DFT results

According to DFT-PBE, a freestanding sheet of monoclinic SnBiSbTe4 [No. 12] (2-layer slab) has an electron affinity of 4.3 eV. According to rev-vdW-DF2, a freestanding sheet of α-SnSe [No. 62] (2-layer slab) has an electron affinity of 3.7 eV. Experiment gives SnSe (orthorhombic (GeS-type, Pnma)) an electron affinity of 4.03 eV ((100) face, photoemission plus optical absorption). According to DFT-HSE06, a freestanding sheet of ScBiSSeTe (remark: doubtful) has an electron affinity of 4.7 eV. At the PW91 level, the wurtzite H4NF(10-10) surface (film 11.3 angstroms in thickness) shows an electron affinity of 1.2 eV. According to r²SCAN+rVV10, a sheet of Hf4P2SeS3Cl2 (remark: doubtful) has an electron affinity of 5.1 eV. According to HSE06@PBE, the (001) surface of GeSiO4 [C2] (6.3 Å film) has an electron affinity of 4.8 eV. According to RPBE+D3, the orthorhombic InAl2As3(010) surface [No. 44] (film 6.2 angstroms in thickness) has an electron affinity of 4.7 eV. According to DFT (LDA), the β-Na3SbS4(001) surface (film 7.1 angstroms in thickness) has an electron affinity of 4.2 eV. At the HSE06@PBE level, a freestanding sheet of rhombohedral Sb2S3 [No. 166] (number of layers: 1) shows an electron affinity of 4.9 eV. According to DFT-PBE, a freestanding sheet of CdI2-type PtSe2 (2-layer slab) has an electron affinity of 4.6 eV. At the DFT-PBE level, the orthorhombic Ta2O5(010) surface [No. 59] (film 19.7 angstroms in thickness) shows an electron affinity of 4.4 eV. Experiment gives Ta2O5 (phase not stated) an electron affinity of 3.3 eV. According to PBE+D3(BJ), a freestanding sheet of monoclinic Sn2SSe3 [No. 6] (number of layers: 1) (remark: doubtful) has an electron affinity of 5.2 eV.